DFT results

crystal, space group, method, remark, cell volume per atom [A^3/atom], measured
BiTaO4, Pnna, BEEF-vdW, -, 14, volume = 13.72 Å³/atom (diffraction)
gamma′-tetrairon nitride, -, revPBE, -, 11, Fe4N (P-43m): volume = 10.89 Å³/atom (diffraction)
B2 YRh, Pm3̄m, HSE, -, 20, volume = 19.77 Å³/atom (diffraction)
TiAl3-type VPt₃, -, "MACE-MPA-0 (a learned potential that was trained on PBE), at its own relaxed structure and not DFT's", -, 15, volume = 14.58 Å³/atom (diffraction)
double perovskite strontium aluminum niobate, -, r²SCAN+D4, -, 12, -
Ag8SiS6, Pna21, MS2, it relaxed far from the starting structure, 19, volume = 19.59 Å³/atom (diffraction)
D022 TaAl3, I4/mmm, "PET-OMat (a learned potential that was trained on PBE), at its own relaxed structure and not DFT's", -, 16, "volume = 15.75 Å³/atom (293 K, diffraction)"
hcp gadolinium metal, -, vdW-DF3-opt2, -, 31, "volume = 33.05 Å³/atom (106 K, diffraction)"
CsCl-type LuPd, Pm3̄m, LDA, -, 19, volume = 19.91 Å³/atom (diffraction)
diopside (CaMgSi2O6), C2/c, LDA, -, 11, "volume = 10.93 Å³/atom (10 K, diffraction)"
tetragonal thallium indium diselenide, I4/mcm, rVV10, -, 29, volume = 27.90 Å³/atom (diffraction)
alpha-ThSi2-type LaSi2, I41/amd, LDA, -, 21, -
TmNi₂B₂C (thulium nickel borocarbide), I4/mmm, GGA-PBE, -, 11, -
Ba₂B₁₀O₁₇, P1̄, HSE, it relaxed far from the starting structure, 11, "volume = 10.64 Å³/atom (296 K, diffraction)"
SrBi₂O₆, P3̄1m, r²SCANh, -, 16, volume = 15.77 Å³/atom (diffraction)
hexagonal perovskite Ba₅Nb₄O₁₅, -, revTPSS, -, 14, "volume = 14.28 Å³/atom (298 K, diffraction)"
Ba₂CuTeO₆, C2/m, LAK, -, 15, Ba2CuTeO6 (I4/m): volume = 13.50 Å³/atom (diffraction)
calcite-type cadmium carbonate, -, HSE, -, 12, volume = 11.39 Å³/atom (diffraction)
Na2Ga2GeS6, Fdd2, r²SCAN+D4, -, 23, "volume = 23.31 Å³/atom (293 K, diffraction)"
hexagonal WC, P-6m2, r²SCAN+D4, -, 10, volume = 10.38 Å³/atom (diffraction)
fluorite-type praseodymium dihydride, -, HSEsol, -, 14, volume = 13.99 Å³/atom (diffraction)
CsLaP₄O₁₂, P2₁, rVV10, -, 17, "volume = 16.23 Å³/atom (293 K, diffraction)"
Cr₅B₃, I4/mcm, r²SCAN, -, 9, volume = 9.18 Å³/atom (diffraction)
1T-nickel ditelluride, -, revPBE+D3, D3 may have made this false, 21, volume = 22.94 Å³/atom (diffraction)
LiGdF4, I41/a, HSE06+D3, -, 12, -
Ni₂Si (dinickel silicide), Pnma, r²SCAN+D4, -, 11, volume = 10.92 Å³/atom (diffraction)
LiClO4, Pnma, "PET-OMat (a learned potential that was trained on PBE), at its own relaxed structure and not DFT's", -, 13, volume = 12.05 Å³/atom (diffraction)
YVO₄ (yttrium orthovanadate), I4₁/amd, revTPSS, -, 13, volume = 13.28 Å³/atom (diffraction)
orthorhombic LuFeO3, Pnma, r²SCANh, -, 11, volume = 10.94 Å³/atom (diffraction)
Tl₂Hg₃S₄, C2/c, r²SCAN-L, -, 27, "volume = 25.07 Å³/atom (293 K, diffraction)"
MgFe2O4, Imma, GGA-PBEsol, -, 10, MgFe2O4 (P4122): volume = 9.98 Å³/atom (diffraction)
AlB2-type titanium diboride, P6/mmm, vdW-DF-cx, -, 8, volume = 8.59 Å³/atom (diffraction)